Formula & Space group & Case & Functional & Result & observed \\
\hline
cobalt nickel germanide CoNiGe4 & R-3m & - & DFT (LDA) & density ρ 7.828 g/cc; nearest-neighbor distance averaged over all atoms 2.397 Å; unit cell dimension a 3.940 Å; c 19.32 Å; average distance from the Ge site to its first coordination shell 2.566 Å & - \\
lithium copper bromide LiCuBr2 & Pmn21 & - & DFT-PBEsol & density ρ 4.151 g/cc; nearest-neighbor distance averaged over all atoms 2.442 Å; unit cell dimension a 4.025 Å; lattice parameter b 6.960 Å; c 6.578 Å; average Br-site bond length (4 nearest neighbors) 2.465 Å & - \\
niobium tungsten telluride NbWTe4 & P-6m2 & - & rev-vdW-DF2 & density ρ 8.381 g/cc; nearest-neighbor distance averaged over all atoms 2.770 Å; unit cell dimension a 3.600 Å; c 13.89 Å; average Te-site bond length (3 nearest neighbors) 2.770 Å & - \\
NaLaZr2O6 & Fm-3m & - & DFT-r2SCAN & density ρ 5.227 g/cc; nearest-neighbor distance averaged over all atoms 2.231 Å; unit cell dimension a 8.241 Å; average Zr-site bond length (6 nearest neighbors) 2.060 Å & - \\
hafnium niobium titanium oxide HfNbTi2O8 & P422 & - & DFT-PBEsol & density ρ 6.793 g/cc; nearest-neighbor distance averaged over all atoms 1.924 Å; unit cell dimension a 5.002 Å; c 4.838 Å; average Nb-site bond length (8 nearest neighbors) 2.138 Å & - \\
CsCl-type HfRu & - & - & DFT-PBEsol & density ρ 14.03 g/cc; nearest-neighbor distance averaged over all atoms 2.780 Å; unit cell dimension a 3.210 Å; average Hf-site bond length (8 nearest neighbors) 2.780 Å & a = 3.233 Å (diffraction) \\
Li1 Sb1 Se2 & Cmme & - & DFT-r2SCAN & density ρ 5.122 g/cc; nearest-neighbor distance averaged over all atoms 2.807 Å; unit cell dimension a 8.032 Å; lattice parameter b 11.51 Å; c 8.040 Å & - \\
hafnium titanium carbide Hf6TiC7 & R-3m & - & DFT-PBE & density ρ 11.67 g/cc; nearest-neighbor distance averaged over all atoms 2.298 Å; unit cell dimension a 3.261 Å; c 55.75 Å; average Ti-site bond length (6 nearest neighbors) 2.244 Å & - \\
B2 C2 Cd3 Pb3 & P-6m2 & - & DFT-PBE & density ρ 8.324 g/cc; nearest-neighbor distance averaged over all atoms 2.430 Å; unit cell dimension a 3.973 Å; c 14.66 Å; average distance from the Pb site to its first coordination shell 2.501 Å & - \\
wurtzite CdSe & - & initial space group Cmc21 & DFT-r2SCAN & density ρ 5.492 g/cc; nearest-neighbor distance averaged over all atoms 2.657 Å; unit cell dimension a 4.343 Å; c 7.084 Å; minimum distance from Cd to any other atom 2.657 Å & density 5.68 g/cm³ (hexagonal, single crystal, 293 K), a = 4.299, c = 7.01 Å (hexagonal) \\
CoCu2Al6 & P-3m1 & - & DFT-PBEsol & density ρ 4.151 g/cc; nearest-neighbor distance averaged over all atoms 2.428 Å; unit cell dimension a 4.008 Å; c 10.01 Å; average Co-site bond length (8 nearest neighbors) 2.426 Å & - \\
ordered Ge2.5Sn0.5N4 & I-4 & - & DFT-PBE & density ρ 5.726 g/cc; nearest-neighbor distance averaged over all atoms 1.880 Å; unit cell dimension a 6.988 Å; c 7.053 Å; average Sn-site bond length (4 nearest neighbors) 2.017 Å & - \\
strontium manganese tin oxide Sr2MnSnO6 & I4/m & - & DFT-PBEsol & density ρ 6.141 g/cc; nearest-neighbor distance averaged over all atoms 2.052 Å; unit cell dimension a 5.501 Å; c 7.950 Å; average Mn-site bond length (6 nearest neighbors) 1.909 Å & - \\
scandium yttrium aluminum oxide ScY2AlO6 & P-6m2 & - & DFT-r2SCAN & density ρ 4.536 g/cc; nearest-neighbor distance averaged over all atoms 2.012 Å; unit cell dimension a 3.525 Å; c 11.77 Å; average Y-site bond length (6 nearest neighbors) 2.275 Å & - \\
Se2 Te2 V1 W1 & P3m1 & - & rev-vdW-DF2 & density ρ 7.866 g/cc; nearest-neighbor distance averaged over all atoms 2.587 Å; unit cell dimension a 3.432 Å; c 13.41 Å; average V-site bond length (6 nearest neighbors) 2.594 Å & - \\
intermetallic Pt3Zn3In2 & Pmm2 & - & DFT-PBEsol & density ρ 13.07 g/cc; nearest-neighbor distance averaged over all atoms 2.672 Å; unit cell dimension a 4.242 Å; lattice parameter b 5.708 Å; average distance from the In site to its first coordination shell 2.864 Å & - \\
NaMoO3 & Pm-3m & - & DFT (LDA) & density ρ 4.994 g/cc; nearest-neighbor distance averaged over all atoms 2.065 Å; unit cell dimension a 3.815 Å; average Mo-site bond length (6 nearest neighbors) 1.907 Å & - \\
magnesium lead sulfide Mg3PbS4 & Pm-3m & - & DFT-PBE & density ρ 4.097 g/cc; nearest-neighbor distance averaged over all atoms 2.745 Å; unit cell dimension a 5.491 Å; average Pb-site bond length (6 nearest neighbors) 2.745 Å & - \\
MgCuMn4O8 & F-43m & - & DFT-PBEsol & density ρ 5.340 g/cc; nearest-neighbor distance averaged over all atoms 1.936 Å; unit cell dimension a 8.152 Å; average Mg-site bond length (4 nearest neighbors) 1.946 Å & - \\
Ge1 O8 Si1 Sn2 & Cmm2 & - & DFT-r2SCAN & density ρ 6.285 g/cc; nearest-neighbor distance averaged over all atoms 1.870 Å; unit cell dimension a 6.393 Å; lattice parameter b 6.411 Å; c 6.010 Å; average Si-site bond length (6 nearest neighbors) 1.820 Å & - \\
PbSi3C2Ge2 & P3m1 & - & rVV10 & density ρ 5.568 g/cc; nearest-neighbor distance averaged over all atoms 2.186 Å; unit cell dimension a 3.226 Å; c 15.24 Å; average distance from the Pb site to its first coordination shell 2.516 Å & - \\
CuMgO2 & P-6m2 & - & PBE+D3(BJ) & density ρ 3.970 g/cc; nearest-neighbor distance averaged over all atoms 1.895 Å; unit cell dimension a 3.279 Å; c 16.15 Å; average distance from the O site to its first coordination shell 1.991 Å & - \\
intermetallic NiRhAl3 & P3m1 & - & DFT-PBEsol & density ρ 5.585 g/cc; nearest-neighbor distance averaged over all atoms 2.473 Å; unit cell dimension a 4.073 Å; c 5.019 Å; average Rh-site bond length (11 nearest neighbors) 2.596 Å & - \\
gamma-Bi2Sn2O7 & - & uniaxial [001] strain of -1% & DFT-PBE & density ρ 8.241 g/cc; nearest-neighbor distance averaged over all atoms 2.155 Å; min. Bi–1NN distance 2.324 Å; d_max from Bi to its first coordination shell 2.619 Å; average strain perpendicular to the loading direction 0.292 % & - \\